Simulation summary

Within BEEF-vdW, CoRh5 (space group P-3m1, no. 164) (biaxially strained by +1% in the (0001) plane) is found to have a net magnetic moment of 0.34 μB per atom.
In experiments on VPt (Pmma), a = 4.413, b = 2.693, c = 4.767 Å (X-ray powder diffraction, on the paper's own axes). Within r2SCAN, B19 VPt (space group Pmma) (at 10 GPa) is found to have a lattice constant a of 4.331 Å, a lattice constant b of 2.655 Å, a lattice constant c of 4.718 Å, a density of 15.06 g/cm³, a mean distance to the nearest neighbour of 2.637 Å and a shortest distance from V to its first shell of neighbours of 2.637 Å.
MnNiSn4 (space group P4/mmm) was studied in SCAN (remark: not the ground state; doubtful: it includes the strain energy of another functional's geometry), where its formation energy equals 0.01 eV per atom.
In the lab, IrS2 (Pnma) shows an optical gap of 0.9 eV (300 K, direct). IrS2 (space group P42/mnm) was studied in HSE06, where its calculated band gap equals 0.00 eV.
CrCuPd6 (space group P4/mmm, no. 123) was studied in HSE06 (remark: not the ground state), where its formation energy equals -0.17 eV per atom.
Ge3Ru2 (space group R-3c, no. 167) (biaxially strained by -0.5% in the (10-10) plane) was studied in PBEsol, where its energy relative to the unstrained cell equals 0.727 meV/atom and its mean in-plane stress, positive in tension equals -1.283 GPa.
LuPo (space group P63/mmc) was studied in r2SCAN (remark: without LO-TO splitting), where its highest zone-center phonon frequency equals 121 cm⁻¹.
Within r2SCAN, Pb2SnTe4Zn (space group R-3m, no. 166) is found to have a formation energy of -0.35 eV per atom.
Br8C8O2Te2 (space group P-1, no. 2) was studied in r2SCAN+D3(BJ), where its formation energy equals 0.06 eV per atom.
Within rVV10, LiPbRhTi (space group F-43m, no. 216) is found to have a shear modulus (Hill average) of 37.29 GPa, a Young's modulus (Hill average) of 100.6 GPa, an elastic constant C11 of 141.2 GPa, an elastic constant C12 of 95.51 GPa and an elastic constant C44 of 51.79 GPa.
Within MACE-MPA-0 (machine-learned potential), Ge5Si5C4 (space group R3m) is found to have a volume of 15.4 Å³ per atom.
HfI2O (space group R3m, no. 160) (at p = 0.5 GPa) was studied in LDA, where its volume equals 22.3 Å³ per atom.
Se2Te4Ti2Zr (space group P3m1, no. 156) (biaxially strained by +1.6% in the (0001) plane) was studied in LDA, where its density of states within about 0.2 eV of the Fermi level equals 0.815 states/eV per atom.
CuGeSbSe (space group R3m, no. 160) was studied in MACE-MPA-0 (machine-learned potential), where its shear modulus (Hill average) equals 19.58 GPa, its Young's modulus (Hill average) equals 51.83 GPa, its elastic constant C11 equals 79.91 GPa, its elastic constant C12 equals 36.33 GPa, its elastic constant C13 equals 28.34 GPa and its elastic constant C33 equals 95.42 GPa.
CoGe2Ir3 (space group P3m1, no. 156) was studied in r2SCAN (remark: doubtful: it includes the strain energy of another functional's geometry), where its formation energy equals -0.09 eV per atom.
CrMo2N4Ta (space group P-3m1, no. 164) was studied in BLYP, where its volume equals 10.3 Å³ per atom.
Cd2MgO5Zn2 (space group C222, no. 21) was studied in r2SCAN, where its mean electron effective mass equals 0.19 electron masses.
Within EAM (force field), FeNi4Pt4 (space group I4/mmm, no. 139) is found to have a bulk modulus of 201 GPa.
Within HSE06, LaNa2ScTe4 (space group P2/m, no. 10) is found to have a formation energy of -1.48 eV per atom.
K2BaSnI6 (space group R3) (at 2 GPa) was studied in r2SCAN, where its volume equals 43.7 Å³ per atom.
CdCl2Mg (space group R-3m, no. 166) was studied in HSE06 (remark: doubtful: the gap is so narrow that the bands may be crossed or inverted), where its calculated band gap equals 0.14 eV.
As measured, MgO (Fm-3m) at ambient pressure has a band gap of 7.7 eV (direct, optical). B2 magnesia (at p = 4 GPa) was studied in optB88-vdW, where its calculated band gap equals 2.29 eV.
Within HSE06, BaNbO6SrTa (space group F-43m, no. 216) is found to have a calculated band gap of 0.00 eV.
CoHf4Ru3 (space group Pmmm, no. 47) was studied in PBEsol, where its density of states within about 0.2 eV of the Fermi level equals 0.533 states/eV per atom, its spin polarisation near the Fermi level equals 23.87 % and its largest spin moment on one atom equals 0.577 μB.